Simulation summary

When ZrZnF6 (space group Fm-3m, No. 225) (cell parameters taken from NiZrF6) is calculated with GGA-PBE, the mean distance to the nearest neighbour is 2.014 Å and the mean distance from the Zn site to its 6 nearest neighbours is 2.026 Å.
We ran PET-OMat-S (machine-learned potential) on Bi2PbCu (space group P4/mmm, No. 123) (remark: without LO-TO splitting) and found that its highest zone-center phonon frequency is 88 cm-1.
We ran SevenNet-0 (machine-learned potential) on InZnGaO4 (space group R3m, No. 160) (cell parameters taken from GaCdInO4) and found that its lowest optical phonon at the zone centre (negative if imaginary) is 81.92 cm⁻¹.
When 2H-SiGe (uniaxial strain ε = +1% along [1-100]) is calculated with LDA, the volume is 20.7 Å³/atom.
When ZnIn2PbO6 (space group P-6m2) is calculated with GGA-PBE, the formation energy is -1.13 eV/atom.
We ran GGA-PBEsol on wurtzite InP (space group P63mc, No. 186) and found that its hole mass (harmonic mean over directions) is 0.145 m_e. Experiment gives InP (P63mc) a hole mass of 0.81 m_e (nanostructure, along c, magneto-photoluminescence up to 29 T).
We ran GGA-PBE on SnGe3Si2N8 (space group Pm, No. 6) and found that its hole mass (harmonic mean over directions) is 1.465 m_e.
When Co2BaAsPO8 (space group R3, No. 146) is calculated with GGA-PBE, the formation energy is -1.74 eV/atom.
We ran SevenNet-0 (machine-learned potential) on CdMg3N (space group Pm-3m, No. 221) and found that its shear modulus (Hill average) is 21.82 GPa, its Young's modulus (Hill average) is 58.77 GPa, its elastic constant C11 is 86.08 GPa, its elastic constant C12 is 52.66 GPa, its elastic constant C44 is 26.09 GPa and its Poisson's ratio (Hill average) is 0.346.
When Sb2RuFeO6 (space group R3, No. 146) is calculated with GGA-PBEsol, the formation energy is -1.07 eV/atom.
When stannite SnZnCu2S4 (uniaxial strain ε = -2% along [001]) is calculated with MACE-MPA-0 (machine-learned potential), the volume is 20.3 Å³/atom. In the lab, unstrained SnZnCu2S4 (I-4) shows a volume of 20.02 Å³/atom (293 K, diffraction).
We ran r²SCAN on CoRh (space group R-3m, No. 166) and found that its density of states within about 0.2 eV of the Fermi level is 1.057 states/eV per atom, its mean Fermi velocity is 4.140 10⁵ m/s, its spin polarisation near the Fermi level is -63.63 %, its largest spin moment on one atom is 2.143 μB and its energy relative to the P-3m1 structure is -17.57 meV/atom.
We ran MACE-MPA-0 (machine-learned potential) on Zr2NbO6 (space group P-3m1, No. 164) and found that its volume is 11.1 Å³/atom.
When AuCd (space group Pm-3m) (on the lattice of AuZn) is calculated with BLYP, the theoretical band gap is 0.00 eV.
When Mn2P2O7 (space group P21/c, No. 14) is calculated with HSE (remark: not the ground state), the largest spin moment on one atom is 4.605 μB.
We ran GGA-PBEsol on SbNbTe4 (space group P-6m2, No. 187) and found that its density of states within about 0.2 eV of the Fermi level is 0.794 states/eV per atom.